Simulation summary

When RbO$_3$I [R3m] is calculated with WC, the volume is 17 Å³/atom. In experiments on RbO3I (Pm-3m), the volume is 18.47 Å³/atom (diffraction). When Mg$_4$I$_5$Br$_3$ [Cm] is calculated with r²SCAN+D3(BJ), the volume is 32 Å³/atom. We ran rVV10 on Mo$_3$PtTe$_5$Se$_3$ [Pm] and found that its volume is 25 Å³/atom. We ran MACE-MPA-0 (machine-learned potential) on CdZnMgO$_3$ [Cm] and found that its volume is 14 Å³/atom. When VLi$_6$Br$_7$Cl [I4mm] is calculated with DFT (LDA), the volume is 19 Å³/atom. We ran DFT-PBE on CuPt-ordered Ga2PAs [R3m] and found that its volume is 22 Å³/atom. We ran DFT-PBE on alpha-GaLiO$_2$ and found that its volume is 9 Å³/atom. When GaLiO2 (Pna21) is measured, the volume is 10.75 Å³/atom (diffraction). When Sr$_2$SeS [P4/mmm] is calculated with DFT-PBEsol, the volume is 28 Å³/atom. When CrGeTe$_2$ [Pnnm] is calculated with PET-OMat-S (machine-learned potential), the volume is 26 Å³/atom. When ZrTiSi2 [Pmn21] is calculated with PET-OMat-S (machine-learned potential), the volume is 16 Å³/atom. When In$_2$CTe [R3m] is calculated with DFT-PBE, the volume is 26 Å³/atom. We ran MACE-MPA-0 (machine-learned potential) on Sr2HfZrO6 [I4/m] and found that its volume is 14 Å³/atom. When δ′-Ti$_2$N [I4$_1$/amd] is calculated with SevenNet-0 (machine-learned potential), the volume is 13 Å³/atom. As measured, it has a volume of 12.58 Å³/atom (diffraction). When Al$_4$GaSb$_5$ [R3m] is calculated with DFT-PBEsol, the volume is 29 Å³/atom. When MgZn2Te3 [Imm2] is calculated with DFT-PBEsol, the volume is 30 Å³/atom. When InScYN$_3$ [P2/m] is calculated with DFT-PBEsol, the volume is 13 Å³/atom. When ZrHfO$_4$ [I$\bar{4}$m2] is calculated with vdW-DF-cx, the volume is 14 Å³/atom. When brucite-type H$_2$NiO$_2$ is calculated with rev-vdW-DF2, the volume is 8 Å³/atom. Measurements on it find a volume of 7.80 Å³/atom (293 K, diffraction). When CoCu [C2/m] is calculated with EAM (force field), the volume is 11 Å³/atom. We ran PET-OMat-S (machine-learned potential) on Ni4InSb [P-6m2] and found that its volume is 14 Å³/atom. We ran DFT-PBEsol on NbTa$_2$HfC$_4$ [C2/m] and found that its volume is 11 Å³/atom. We ran DFT (LDA) on Ge$_4$STe$_2$Se [Pm] and found that its volume is 23 Å³/atom. We ran PET-OMat-S (machine-learned potential) on La$_4$N$_2$S$_3$ [Pnnm] and found that its volume is 24 Å³/atom. When CrB [Cmcm] is calculated with CHGNet 0.3.0 (machine-learned potential), the volume is 8 Å³/atom. In the lab, it shows a volume of 8.50 Å³/atom (diffraction).